DFT results

| formula | symmetry | case | measured | functional | remark | result |
|---|---|---|---|---|---|---|
| IrWO<sub>5</sub> | Amm2 | neutral interstitial Li (Li<sub>i</sub>), 28-atom supercell, elemental reference states | - | DFT (r2SCAN) | - | formation energy E<sub>f</sub> -2.4 eV |
| SnSiGe<sub>2</sub> | Pmm2 | - | - | GFN1-xTB (tight binding) | - | cell volume per atom 26 A^3/atom |
| C15 MgZn<sub>2</sub> | Fd-3m | - | - | DFT-PBEsol | - | DOS within ~0.4 eV of E<sub>F</sub> 0.270 states/eV per atom |
| potassium chloride (KCl) | - | (110) surface slab, thickness of about 8 Å, with substitution of the outermost K by Rb | - | DFT-PBE | - | average nearest-neighbor distance 3.309 angstrom; thickness between the outermost atoms 5.594 angstrom; distance from a substituted site to the nearest host atom in the film 3.309 angstrom |
| WMoSSe3 | Cm | sheet, 2 layers | - | DFT-PBE | - | reciprocal of the direction-averaged inverse hole effective mass 1.122 m0 |
| ZrNiSi<sub>2</sub>(100) | Pmn2<sub>1</sub> | d<sub>slab</sub> = 5.8 Å | - | DFT-PBE | - | DOS within ~0.2 eV of E<sub>F</sub> 0.651 states/eV per atom |
| Mo3WO12 | P1 | - | - | PBE+rVV10L+U | - | reciprocal of the direction-averaged inverse hole effective mass 4.015 m0; energy of mixing ΔE<sub>mix</sub> (reference states: WO<sub>3</sub> and MoO<sub>3</sub>, both in space group P21/c) 2.106 meV/atom |
| Hf4CN2 | I4/mmm | (100) surface, 6.7 Å film | - | DFT (r2SCAN) | doubtful: it includes the strain energy of another functional's geometry | surface energy 1.7 J/m² |
| potassium hexafluorotitanate (K<sub>2</sub>TiF<sub>6</sub>) | P-3m1 | neutral K-site vacancy (V<sub>K</sub>), 27-atom simulation cell | - | hybrid DFT (HSE06) | - | calculated widest DOS gap near the Fermi level E<sub>F</sub> 6.663 eV; calculated energy of the lowest unoccupied state relative to the highest occupied state 0.000 eV; net spin magnetization integrated over the cell 1 Bohr magnetons; highest spin magnetic moment among all atomic sites 0.130 Bohr magnetons |
| Li<sub>2</sub>TiGeO<sub>5</sub> | P4/nmm | - | - | DFT (r2SCAN) | doubtful: it includes the strain energy of another functional's geometry | formation energy from the elements -2.5 eV/atom |
| alpha-tin selenide | Pnma | atomically thin sheet, 2-layer | SnSe (orthorhombic (GeS-type, Pnma)): ionisation energy = 4.92 eV ((100) face, XPS secondary cut-off) | DFT (LDA) | - | ionisation energy 4.6 eV |
| WSSe | P-3m1 | atomically thin sheet, 4-layer | - | PBE+D3(BJ) | - | electron affinity χ 4.3 eV |
| rock salt tantalum carbide | Fm-3m | - | volume = 11.04 Å³/atom (diffraction) | DFT (LDA) | - | cell volume per atom 11 A^3/atom |
| Ga3AlAs3Sb | Pmm2 | Si substituting for As (site 1 of 3), 1 in 12 | - | DFT (r2SCAN) | - | substitutional energy 1.7 eV |
| Al5GaN6 | P31m | - | - | DFT (LDA) | - | calculated minimum direct band gap 3.965 eV |
| Ga<sub>5</sub>PAs<sub>4</sub> | Cm | neutral As-site vacancy (V<sub>As</sub>) (site 1 of 4), 30-atom simulation cell | - | WC | doubtful | net spin magnetization integrated over the cell 0.422 Bohr magnetons; highest spin magnetic moment among all atomic sites 0.037 Bohr magnetons |